Computed values

formula & symmetry & case & theory & remark & result & experimental value \\
\hline
SiO2: α-quartz with 1 C, 2 O and 1 H added, and 1 Si removed, in charge state +1, structure f70406 & - & - & our DFT code (PBEsol) & - & relative energy (starting structure = 0) 0.02 eV & - \\
CaNi2Si2 & I4/mmm & (100) surface, no spin & r2SCAN & - & vacuum work function 4.02 eV & - \\
Tm(SeO3)Cl & Pnma & - & r2SCAN & - & theoretical density 5.14 g/cm³; energy above the lowest-energy combination of other phases -63 meV atom⁻¹ & - \\
tetragonal Pa₉Th & P4/nmm, No. 129 & - & r2SCAN & - & volume 25.2 A^3/atom & - \\
OsSb2 & Pnnm & - & r²SCAN+rVV10 & - & net magnetization 0.00 μB per atom & - \\
delafossite CuLaO₂ & R3̄m, No. 166 & - & r2SCAN & - & self-trapping energy E_ST of a hole 0.43 eV; ε_STH − ε_VBM 1.02 eV & - \\
orthorhombic CaBaSiS₄ & Pnma, No. 62 & - & PBEsol & - & calculated E_g (direct) 3.15 eV & - \\
monoclinic Pb₂TlCl₇(001) & P2₁/m, No. 11 & - & band alignment in G0W0 (on r²SCAN's bands) & - & ionization energy (G0W0) 9.54 eV; EA (G0W0, most stable surface) 5.59 eV & - \\
Ni(111) surface under −1.3% strain & - & - & our DFT code (PBE) & - & d-band center -1.61 eV; minimum energy change for swapping with a second-layer atom 0.00 eV; OH scaling-relation residual -0.03 eV; oxygen reduction overvoltage 1.58 V & - \\
BAs:Be (N_Be = 10^18.78 cm⁻³, T_growth = 900 °C, anion share = 0) & - & - & HSE (25% exact exchange, 33% in cubic BN) defect energies in mass action & - & log10 p (cm^-3) 18.78; thermodynamic supersaturation -0.140 eV & - \\
monoclinic GaNiY₃ & C2/m, No. 12 & - & r2SCAN & - & ΔE_f -0.44 eV per atom & - \\
WS₂:Nb (N_Nb = 10^19.6 cm⁻³, T_growth = 600 °C, anion share = 0.6) & - & - & our DFT code (r²SCAN) & - & log10 p (cm^-3) 19.17; acceptor ionization energy 0.110 eV; thermodynamic supersaturation -0.354 eV & - \\
Zr Σ7(213̄0) grain boundary with two Cu atoms & - & - & our DFT code (PBE) & - & grain boundary energy -0.263 J m⁻²; mean solute segregation energy -1.11 eV per solute; grain-boundary expansion e_GB 0.558 Å & - \\
trigonal Os₃ReZrCe & P3̄m1, No. 164 & - & PBE & - & theoretical density 15.33 g/cm³; energy of cohesion 7.54 eV per atom; electronic DOS g(E_F) 1.29 per eV per atom & - \\
ZnGa2HfN4 & P3m1 & - & HSE06 & - & net magnetization 0.00 μB per atom & - \\
LuRu2P2 & I4/mmm & (001) surface & RPBE & on (001), nearest to P & RPBE energy of N₂ fragments coadsorbed on neighboring sites 0.23 eV & - \\
cubic Pt₇Si₃ & Im3̄m, No. 229 & - & r2SCAN & - & net magnetization 0.00 μB per atom & - \\
monoclinic PbO₂H₂ & P2₁/m, No. 11 & - & r²SCAN+rVV10 & - & net magnetization 0.00 μB per atom & - \\
PdHfF8 & C2/m & - & r²SCAN+rVV10 & - & volume 12.5 A^3/atom & - \\
orthorhombic BiPd(010) & Cmcm, No. 63 & - & r2SCAN & - & vacuum work function 4.23 eV & - \\
ReMn2Rh3 & P4/mmm & - & r2SCAN & - & maximum local moment m_max 3.79 μ_B; net magnetization 0.00 T; absolute DOS spin polarization at E_F 0.0 %; min(E_non-FM) − E_FM -292 meV per magnetic atom & - \\
monoclinic Pt₉Ir₂Hf₅(001) & C2/m, No. 12 & - & r2SCAN & - & surface formation energy 1.60 J m⁻² & - \\
mixed F/H-terminated 3C-SiC(111) (Si face, F:H = 2:1, ε = −1.5%) & - & - & PBEsol & counted from the hydrogen-terminated face & surface stress change Δτ -0.115 N/m & - \\
β-HfNBr & R3̄m, No. 166 & - & r2SCAN & - & high-frequency dielectric constant ε_∞ (r2SCAN) 5.21 & - \\
Ra2Pt2H & P-6m2 & (11-20) surface & r2SCAN & - & vacuum work function 2.42 eV & - \\
rutile-type ZrO₂ & P4₂/mnm, No. 136 & - & r²SCAN+rVV10 & - & volume 12.8 A^3/atom & ZrO2 (P21/c): volume 11.70 Å³/atom (diffraction) \\
hexagonal Ti₅Ge₃ & P6₃/mcm, No. 193 & interstitial helium atom & r2SCAN & - & binding energy of an extra helium atom to the host lattice -2.15 eV; partial atomic volume of a single added He atom 4.7 Å3; change in total magnetic moment of the cell on adding one He atom 0.00 μ_B & - \\
Si: silicon with 2 B and 1 N added, and 2 Si removed, in charge state −1, structure c25d99 & - & - & our DFT code (PBEsol) & - & relative energy (starting structure = 0) 0.02 eV & - \\
niobium-doped WSe₂ containing 10 mol% MoSe₂, with a dopant concentration of 10^20.6 cm⁻³, grown at 800 °C and anion share 0.6 & - & - & VASP (PBEsol with hybrid band edges) & an upper limit & log10 of the compensating charge density in cm⁻³ 12 & - \\
trigonal MgBa₂H₆ & P3̄m1, No. 164 & - & the study of doping limits (r²SCAN, against HSE06's band edges) & - & p-type doping limit above the VBM 2.14 eV; n-type doping limit below the CBM 0.16 eV & - \\
alpha-GeS & - & - & HSE06+D3 & - & ΔE_f -0.32 eV per atom & formation enthalpy -69 kJ/mol (298 K) \\
rhombohedral YKTe₂ & R3̄m, No. 166 & start: r²SCAN & GW (G0W0@r²SCAN) & - & calculated band gap E_g 2.64 eV & - \\